When the (100) TaNbN surface (P4/nmm, no. 129) (slab thickness = 4.7 Å) is calculated with PBEsol, the electron work function is 3.88 eV.

When a (10-10)-oriented slab of diniobium carbide (approximately 11 Å thick) is calculated with PBE, the electron work function is 3.24 eV.

Experiment gives NbSe2 (P63/mmc) a work function of 5.9 eV. When a two-dimensional structure of 3R-niobium diselenide (3-layer) is calculated with r2SCAN (remark: doubtful: the result may have an error that comes from the set-up or the analysis), the electron work function is 5.73 eV.

When the (001) cadmium metastannate surface (C2/m, no. 12) (slab thickness = 7.0 Å) is calculated with LAK (remark: doubtful: it includes the strain energy of another functional's geometry), the specific surface energy is 1.18 J m-2.

We ran PET-OMat-S (machine-learned potential) on Fe4MnCo2Pt (P4/mmm) and found that its single-crystal elastic constant C44 is 113.5 GPa, its frequency of the highest optical mode at Γ in the computed cell is 294.2 cm^-1 and its mixing energy relative to Fe4Co3Pt and Fe4Mn3Pt in the P4/mmm structure is 10.19 meV/atom.

We ran PBEsol on GaB4N3P2 (R3m, no. 160) and found that its theoretical energy of the lowest unoccupied state relative to the highest occupied state is 0.052 eV.

When WC-type NbN (P-6m2) is calculated with PBE, the density of states within about 0.2 eV of the Fermi energy is 0.116 states/eV per atom.

When Bi substituting for P (next to 2 Al and 2 Ga) in InGaAl2P4 (P-4m2) (12.5% Bi) is calculated with PBE0@PBE, the theoretical max. energy gap near EF is 2.241 eV and the theoretical energy of the lowest unoccupied state relative to the highest occupied state is 2.241 eV.

We ran PBEsol on CrPd3Co2O6 (C2/m, no. 12) and found that its density of states within about 0.4 eV of the Fermi energy is 0.373 states/eV per atom, its DOS spin polarization near EF is 17.51 % and its highest spin moment of any atom is 2.160 μ_B.

When a two-dimensional structure of Ti2CO2 (I-4m2, no. 119) (2-layer) is calculated with PBE+D3(BJ), the CBM depth below vacuum is 5.71 eV.

In the lab, ZrO2 (monoclinic, P21/c) shows a mean surface energy of 1.9 J/m² (surface enthalpy, derived from experimental data). We ran r2SCAN on the (110) anatase-type zirconia surface (slab thickness = 8.5 Å) (remark: doubtful: it includes the strain energy of another functional's geometry) and found that its specific surface energy is 1.68 J m-2.

We ran r2SCAN+D4 on the (110) surface of cubic K2SiF6 (Fm-3m) (11.4 Å film) and found that its CBM depth below vacuum is 0.80 eV.